First-principles data

## dibarium silicide (Ba2Si) (space group #225)
DFT-PBE results
mean atomic volume: 42.8 Å³/atom

## Li2TaAsO6 (space group #83)
BLYP+U results
mean atomic volume: 10.8 Å³/atom

## hafnium zirconium niobium oxide HfZr2NbO8 (space group #82), -2% strain applied along the [001] axis
DFT-PBE results
average transverse strain: 0.216 %

## cadmium metagermanate (CdGeO3) (space group #167), (0001) in-plane biaxial strain of -2%
DFT-PBEsol results
mean atomic volume: 10.1 Å³/atom
experiment: unstrained CdGeO3 (C2/c): volume 12.98 Å³/atom (diffraction)

## intermetallic InPtAgGa (space group #216)
MACE-MPA-0 (machine-learned potential) results
frequency of the lowest Γ-point optical mode (negative values denote imaginary frequencies): 31.64 cm-1

## Th2PO2I (space group #99)
HSE03 results
computed lowest direct bandgap: 0.832 eV

## In2Ga8As5Sb5 (space group #8), (001) in-plane biaxial strain of +2%
DFT-PBEsol results
longest As–neighbour distance in the first coordination sphere: 2.646 Å
strain perpendicular to the (001) plane: -1.669 %

## intermetallic NbRu2Pt (space group #225)
PET-MAD-S 1.6 (machine-learned potential) results
formation energy from the elements: -0.17 eV atom⁻¹

## lanthanum scandate (LaScO3) (space group #156)
DFT-HSE06 results
computed band-gap energy: 5.11 eV
experiment: LaScO3 (Pnma): band gap 6.0 eV (onset of optical conductivity)

## sodium titanium oxide Na2TiO3 (space group #15), +0.5% strain applied along the [001] axis
PET-OMAD-S (machine-learned potential) results
strain energy: 0.135 meV atom⁻¹
stress along the uniaxial loading direction (positive for tension): 0.802 GPa

## lanthanum rubidium oxide LaRbO2 (space group #166), at p = 10 GPa
DFT-PBEsol results
unit-cell parameter a: 3.592 Å
c: 21.51 Å
density: 5.312 g/cm3
mean nearest-neighbor separation: 2.387 Å
⟨dNN⟩ (Rb site, 2-fold coordination): 2.441 Å
experiment: LaRbO2 (R-3m) at ambient pressure: a = 3.739, c = 19.64 Å (diffraction)

## CoZnOTe (space group #160)
optB86b-vdW results
DOS near EF (about ±0.2 eV): 0.513 states/eV per atom
⟨vF⟩: 2.313 10⁵ m/s

## dhcp aluminum
CHGNet 0.3.0 (machine-learned potential) results
frequency of the lowest Γ-point optical mode (negative values denote imaginary frequencies): 53.05 cm-1

## tetradymite-type Sb2SeTe2 (space group #166), shear strain of +0.75% between the [11-20] and [0001] directions
DFT-HSE06 results
remark: doubtful: the step to a band edge, which was taken from another method's bands, may not hold here
computed band-gap energy: 0.00 eV
experiment: unstrained Sb2SeTe2 (R-3m): band gap 0.34 eV (296 K, optical transmission)

## wurtzite AlN (space group P63mc), +0.75% uniaxial strain along [11-20]
HSE06@PBE results
computed lowest direct bandgap: 5.481 eV
experiment: unstrained AlN (adamantine, P63mc): band gap 6.2 eV (300 K)

## strontium gallium tantalate (Sr2GaTaO6) (space group #87), (001) in-plane biaxial strain of +0.5%
DFT-PBE results
strain energy: 0.397 meV atom⁻¹
⟨σ∥⟩ (tension positive): 1.184 GPa

## hafnium tin oxide HfSnO4 (space group #65), +1% strain applied along the [010] axis
DFT-PBEsol results
longest O–neighbour distance in the first coordination sphere: 2.098 Å
average transverse strain: -0.110 %

## potassium thallium tin fluoride KTlSnF6 (space group #156)
DFT-PBEsol results
remark: doubtful
hole eff. mass (directional harmonic avg.): 2.671 m0

## rock-salt KCl (space group Fm-3m)
DFT-PBEsol results
Voigt–Reuss–Hill shear modulus: 10.09 GPa
Hill Young's modulus EH: 25.67 GPa
elastic constant C11: 43.94 GPa
elastic constant C12: 6.18 GPa
elastic constant C44: 6.45 GPa
experiment: shear modulus 9.4 GPa (sylvite, single crystal, 298 K), Young's modulus 24 GPa (single crystal, 298 K, forged), C11 40.5 GPa (298 K, isothermal), C12 7 GPa (NaCl structure, 298 K, adiabatic), C44 6.2 GPa (rock-salt, single crystal, 293 K)

## indium gallium arsenide In3GaAs4 (space group #215), at the lattice parameters of In3GaP4
DFT-HSE06 results
computed band-gap energy: 1.35 eV
experiment: unstrained In3GaAs4 (alloy, F-43m): band gap 0.57 eV (13 K, photoluminescence)

## InGaSe3 (space group R-3)
DFT-PBEsol results
remark: doubtful
DOS near EF (about ±0.2 eV): 0.034 states/eV per atom

## WMoS3Se (space group #156), (0001) in-plane biaxial strain of +1.5%
PBE+D3(BJ) results
computed lowest direct bandgap: 1.435 eV

## heptascandium decachloride (Sc7Cl10) (space group #12)
DFT (LDA) results
DOS near EF (about ±0.4 eV): 0.608 states/eV per atom

## PtCo2Ni (space group P3m1), -2.4% uniaxial strain along [1-100]
PW91 results
computed band-gap energy: 0.00 eV

## Ga4TeSe3 (space group #156)
DFT (LDA) results
remark: doubtful: the gap is so narrow that the bands may be crossed or inverted
computed lowest direct bandgap: 0.104 eV

## ZrAsBr, nanosheet, uniaxial strain εyy = -1.2%, y in-plane and ⊥ shortest lattice vector
PBE0@PBE results
computed lowest direct bandgap: 3.069 eV

## vanadium iron aluminum oxide V2Fe2Al2O9 (space group #3)
PBE+U results
largest atomic spin magnetic moment: 4.300 Bohr magnetons

## barium strontium zirconium oxide BaSrZr2O6 (space group #225)
MACE-MPA-0+D3(BJ) (machine-learned potential) results
polycrystalline longitudinal elastic wave velocity vl: 7.045 km s⁻¹
polycrystalline transverse sound velocity: 4.001 km s⁻¹
elastic Debye temperature θD: 538.7 K

## hafnium chromium nitride Hf2CrN3 (space group #12), Immm ordering
DFT-PBEsol results
net spin moment: 0.36 μ_B/atom

## In4N3Cl3 (space group Cm), +1% biaxial strain in the (001) plane
HSE06@PBE results
remark: doubtful: the step to a band edge, which was taken from another method's bands, may not hold here
computed band-gap energy: 0.40 eV

## SiGe (space group #187), (10-10) in-plane biaxial strain of -1%
GFN1-xTB (tight binding) results
strain energy: 2.238 meV atom⁻¹
⟨σ∥⟩ (tension positive): -1.546 GPa

## Ba4OBr6 (space group #186)
B3LYP results
computed lowest direct bandgap: 5.899 eV